Mg3Au (P63/mmc) / r2SCAN meta-GGA / V/N 20.0 Å³ per atom; vs measured: volume 19.72 Å³/atom (diffraction)
TiMoRu2As2 (P21/m) / r2SCAN meta-GGA / V/N 14.8 Å³ per atom
CsTi₂SeS₃ (R3̄m) / DFT (PBE) / V/N 25.6 Å³ per atom
Heusler YPd₂Bi / DFT (PBEsol) / V/N 19.9 Å³ per atom
W₉ZnC₈ (P6̄m2) / r2SCAN meta-GGA / V/N 11.0 Å³ per atom
ThNiZnGe₂ (I4̄m2) / r2SCAN meta-GGA / V/N 17.6 Å³ per atom
ZnAu₂I₄ (I4₁/a) / r²SCAN+rVV10 / V/N 35.8 Å³ per atom
NePt₃O₄ (Pm3̄n), non-spin-polarized / r²SCAN+rVV10 / V/N 11.1 Å³ per atom
Ba₂Mg(O₂)₃ (C2/c) / r²SCAN+rVV10 / V/N 14.0 Å³ per atom
Sc₂CBr₂ (R3̄m) / optB86b-vdW / V/N 19.8 Å³ per atom
CaMgS2 (R-3m) / r2SCAN meta-GGA / V/N 20.2 Å³ per atom
barium cyanamide (Pnnm) / r²SCAN+rVV10 / V/N 19.1 Å³ per atom
PbInF₇ (P1̄) / r²SCAN+rVV10 / V/N 13.4 Å³ per atom
TlBiO₂Cl₂ (Pmma) / optB86b-vdW / V/N 17.8 Å³ per atom
Laves phase Mg₂Cu₃Si / r2SCAN meta-GGA / V/N 13.9 Å³ per atom
Ba2MgMoO6 (Fm-3m) / r²SCAN+rVV10 / V/N 13.1 Å³ per atom